Compound  Symmetry  Case  Theory  Result  lab value
BOs$_2$Sb  P2$_1$  -  GGA-PBE  density 13.05 g/cm3; ⟨d$_{NN}$⟩ 2.250 angstrom; a 4.242 angstrom; unit cell dimension b 5.369 angstrom; lattice parameter c 5.741 angstrom; conventional-cell β 93.06 deg  -
KLiS$_6$Ta$_2$  Cmmm  -  r²SCAN  mean atomic volume 21.2 Å³ per atom  -
AsNa$_3$Se$_3$  P2$_1$3  -  GGA-PBE  density 3.473 g/cm3; ⟨d$_{NN}$⟩ 2.691 angstrom; a 8.997 angstrom; mean bond length between the As site and its 3 nearest neighbours 2.436 angstrom  a = 8.925 Å (single crystal, single-crystal X-ray diffraction)
PtS$_2$Se$_2$Sn  -  sheet, biaxially strained in plane by +4.5%  GGA-PBE  IP 5.77 eV  -